First-principles data

compound, symmetry, system, experiment, theory, remark, result
Co5PdGe3, Amm2, -, -, DFT (r2SCAN), doubtful, atomic volume 12.6 Å³ per atom
LaPtNi3Pd, Imma, -, -, DFT (PBEsol), -, atomic volume 15.4 Å³ per atom
ordered Ti0.5Zr0.5O2, C2/m, "uniaxial [001] strain of +3%, laterally clamped", -, v2-sregTM, -, hole eff. mass (directional harmonic avg.) 2.337 m0
CAuClSe, Cmcm, (010)-plane biaxial strain: -1%, -, r2SCAN+D3(BJ), doubtful, m_e* 0.90 m0
ordered SnS0.2Te0.8, Imm2, (100)-plane biaxial strain: +3%, -, DFT (PBEsol), -, atomic volume 31.3 Å³ per atom
MnTe3, P2_1/m, -, -, optB88-vdW, -, net magnetic moment μ 0.58 μB per atom
WNi, Pmma, -, -, PET-OMat-S (machine-learned potential), -, wavenumber of the lowest-lying optical phonon at the Brillouin zone centre (negative if imaginary) 57.12 cm-1
ZnAl2GeO6, P-3m1, -, -, SOGGA, doubtful: it includes the strain energy of another functional's geometry, formation enthalpy -2.14 eV/atom
SnZrO3, P4mm, -0.5% axial strain in the [110] direction, -, rSCAN, -, calculated E_g^dir 2.416 eV
PbZn3S2Se2, Cmm2, -, -, DFT (PBEsol), -, aggregate shear-wave velocity V_S 1.581 km s⁻¹; elastic-constant Debye temperature T_D 186.1 K
NaC9H7O7, P-1, -1.5% axial strain in the [001] direction, -, hybrid DFT (HSE06), -, calculated E_g^dir 4.489 eV
Mn3Pt, Pm-3n, -, -, SevenNet-l3i5 (machine-learned potential), -, polycrystalline longitudinal sound velocity 3.820 km s⁻¹; aggregate shear-wave velocity V_S 1.581 km s⁻¹; elastic-constant Debye temperature T_D 221.6 K
Ta7Fe6, R-3m, -, -, MACE-MPA-0 (machine-learned potential), -, formation enthalpy -0.18 eV/atom
Fe3GeO4, I-42m, under 1.5 GPa, -, OFR2, not the ground state, net magnetic moment μ 1.50 μB per atom
CrSBr, C2/m, -, "CrSBr (orthorhombic layered van der Waals, Pmmn): saturation moment per atom = 0.9167 μB (single crystal, in a saturating field, magnetization)", HLE17, -, net magnetic moment μ 1.00 μB per atom
TaCoNi2, Pmmn, -, -, EAM (force field), -, atomic volume 12.1 Å³ per atom
HfCrRuAl, F-43m, moments aligned ↑↑↓↓, -, DFT (LDA), -, net magnetic moment μ 0.00 μB per atom
MnFe4Pd4Ni, P4mm, -, -, DFT (PBEsol), -, average DOS within approximately ±0.2 eV of the Fermi level 0.692 states/eV per atom; near-E_F spin polarization -51.90 %; highest spin moment of any atom 3.432 μ_B
CuPdN2, I-42d, -, -, DFT (PBEsol), -, average DOS within approximately ±0.2 eV of the Fermi level 0.672 states/eV per atom
Fe2Pt3Ni2, Cm, -, -, EAM (force field), without LO-TO splitting, highest optical phonon frequency at Γ 284 cm-1
Pb3HgTe4, P-1, P-1 order, -, DFT (r2SCAN), doubtful: the gap is so narrow that the bands may be inverted, m_e* 0.13 m0
akimotoite (MgSiO3), R-3, -1.5% uniaxial strain along [1-100], -, DFT (PBEsol), doubtful, hole eff. mass (directional harmonic avg.) 2.282 m0
AsOF, P2_1, initial structure: P21, -, PBEsol+D3(BJ), -, calculated E_g^dir 3.623 eV
Cu2AuGaSe4, I-42m, (100)-plane biaxial strain: -1%, -, PET-OMat-S (machine-learned potential), -, total energy per atom referenced to zero strain 0.443 meV/atom; average in-plane stress (tensile positive) -0.334 GPa
C14H12N2O4, P-1, "+1.6% biaxial strain in the (001) plane, other dimensions held", -, r2SCAN+D3(BJ), doubtful, m_e* 3.53 m0
NdS3, Cmcm, under 2 GPa, -, rev-vdW-DF2, -, calculated band gap E_g 0.00 eV
Nb2HfTaC2N2, C2/m, -, -, DFT (PBEsol), -, atomic volume 11.0 Å³ per atom
Cu4Co3IrTe8, R-3m, -, -, hybrid DFT (HSE06), doubtful: it includes the strain energy of another functional's geometry, formation enthalpy -0.13 eV/atom
LuPd4, I4/m, -, -, hybrid DFT (HSE06), -, calculated band gap E_g 0.00 eV
C6H3Cl3, C2/c, (001)-plane biaxial strain: -1.6%, -, r2SCAN+rVV10, -, atomic volume 13.9 Å³ per atom
LiScTe2, Pnnm, -, -, r2SCAN+D3(BJ), -, atomic volume 25.1 Å³ per atom
Y6ScInN8, C2/m, (001)-plane biaxial strain: -1%, -, DFT (r2SCAN), -, total energy per atom referenced to zero strain 3.618 meV/atom; average in-plane stress (tensile positive) -3.971 GPa